First-principles data

1. Ga3Mg (Pm-3m): MVS (remark: doubtful) ⟨vF⟩ 13.11 10⁵ m/s
2. Ca2Nb2O7 (C2/m), biaxially strained by -1% in the (001) plane: MACE-MPA-0 (machine-learned potential) mean atomic volume 16.5 Å^3/atom [experiment: unstrained Ca2Nb2O7 (Pna21): volume 12.73 Å³/atom (293 K, diffraction)]
3. Co3Ni2Pd2 (R3m), biaxially strained by -2% in the (11-20) plane: DFT-r2SCAN density of states within about 0.2 eV of the Fermi energy 1.032 states/eV per atom, spin polarization around the Fermi energy -73.80 %, maximum atom-resolved spin moment 2.039 μB
4. Co3FeNi3 (P63/m), biaxially strained by -3.6% in the (0001) plane: DFT-HSE06 net spin moment 1.47 μB per atom